ordered W0.5Mo0.5Se2, nanosheet, under an in-plane biaxial strain of +1% by HSE06@PBE => theoretical band gap 1.8 eV
BiSbSeTe2 in Cm, biaxially strained by +4.5% in the (001) plane by HSE06@PBE => theoretical band gap 0.6 eV
AlNbO4 in Cmmm by rSCAN => theoretical band gap 1.8 eV
Cu5Ni in P-6m2 by PBE => theoretical band gap 0.0 eV
InGaO3 in R3c by PBEsol => theoretical band gap 1.6 eV; vs measured: InGaO3 (β-Ga2O3 type, C2/m): band gap 3.3 eV (approximate)
La4Mn3FeSi4 in Pmm2, biaxially strained by +3% in the (001) plane by LAK => theoretical band gap 0.0 eV
GaS, nanosheet, with the lattice vectors of GaSe by PBEsol => theoretical band gap 1.5 eV
rhombohedral Sb, under 3 GPa by PBE+SOC => theoretical band gap 0.0 eV; vs measured: Sb (amorphous) at ambient pressure: band gap 0.1 eV
rocksalt RbCl in Fm-3m, with the lattice vectors of KCl by LDA => theoretical band gap 5.5 eV; vs measured: unstrained RbCl (rock salt, Fm-3m): band gap 8.5 eV (mostly low-temperature values)
YGaAlN3 in P3m1, with the lattice vectors of ScGaAlN3 by PBE => theoretical band gap 1.9 eV
α-Si3N4, biaxially strained by +0.5% in the (0001) plane by PBE => theoretical band gap 4.6 eV; vs measured: unstrained Si3N4 (P31c): optical gap 5.6 eV (powder, diffuse reflectance edge)
ordered In0.4Ga0.2Al0.4Sb in Cm by HSE06@PBE => theoretical band gap 0.9 eV
Ta2S5 in C2/m by LAK => theoretical band gap 0.3 eV
Ga2TeSe in R3m, -2.25% biaxial strain in the (0001) plane, other dimensions held by HSE06@PBE => theoretical band gap 0.9 eV; vs measured: GaTe0.5Se0.5 (alloy, monoclinic, C2/m): band gap 1.8 eV (nanostructure, photoluminescence)
ordered PbZr0.5Ti0.5O3 in Amm2, +2% axial strain in the [100] direction by PBE0 => theoretical band gap 4.0 eV
Sr2HfPbO6 in I4/m, with the lattice vectors of Sr2HfRuO6 by r2SCAN+rVV10 => theoretical band gap 3.7 eV